Calculated properties

According to r²SCAN+U+rVV10, Ni2TiRe2TeO14 (space group R3) has a density of 5.54 g/cm³ and an energy above competing phases of 57 meV/atom.
According to r2SCAN, tetragonal Li2ZnS2 (space group #137) has a density-of-states mass of the electrons of 0.29 mₑ, a density-of-states mass of the holes of 2.85 mₑ, an electrons' least distance to the next band, among the states near their edge of 0.40 eV, an electron mass in the lightest direction of 0.27 mₑ, an electron mass in the heaviest direction of 0.35 mₑ and a distance from the electrons' edge to the other spin's of 0.00 eV.
At the HSE06 level, monoclinic Ba16HgPt7O24 (space group #10) (no spin) shows a density of 8.09 g/cm³.
According to r2SCAN, the (2 1 0) facet of orthorhombic BePdI4 (space group #72) has a surface energy of 0.03 J/m².
According to r²SCAN+rVV10, skippenite (Bi2TeSe2) (space group R-3m) has a volume of 30.9 Å³ per atom. Measurements on it find a volume of 29.43 Å³/atom (diffraction).
At the r2SCAN level, tetragonal ordered Ga0.75Al0.25P (space group #121) shows a density of 3.67 g/cm³, an energy above competing phases of 3 meV/atom and a cohesive energy of 3.78 eV/atom.
According to r2SCAN, cubic W3Co2SiC (space group #227) has a volume of 11.9 Å³ per atom.
At the HSE06 level, BiCdSbO6 (space group P312) shows a calculated band gap of 2.37 eV.
At the r2SCAN level, Co2Zn (space group I4/mmm) shows a shear modulus of 73 GPa and a Young's modulus of 191 GPa.
According to r²SCAN+rVV10, the (1 1 0) facet of chalcopyrite AgGaSe2 has a surface energy of 0.46 J/m².
At the PBEsol level, the (11-22) facet of trigonal BaZnO2 (space group #152) shows a surface energy of 0.86 J/m².
At the r2SCAN level, orthorhombic CsNbB2O6 (space group #31) shows a volume of 14.8 Å³ per atom. When CsNbB2O6 (Pmn21) is measured, the volume is 14.58 Å³/atom (diffraction).
At the PBE0 level, triclinic Mg6CdMnGa8Al8O32 (space group #1) (remark: the magnetic order is undecided) shows a largest atomic moment of 4.16 μB and a magnetisation of 0.11 T.
According to HSE06, CdSn2O5 (space group Cmcm) has a formation energy of -1.47 eV per atom.
At the HSE06 level, Nb2O5 (space group Pmmn) shows a volume of 13.9 Å³ per atom. As measured, Nb2O5 (C2/c) has a volume of 11.91 Å³/atom (diffraction).
At the r2SCAN level, the (112) surface of Ir2GaGe2 (space group P-4c2) shows a work function of 4.69 eV.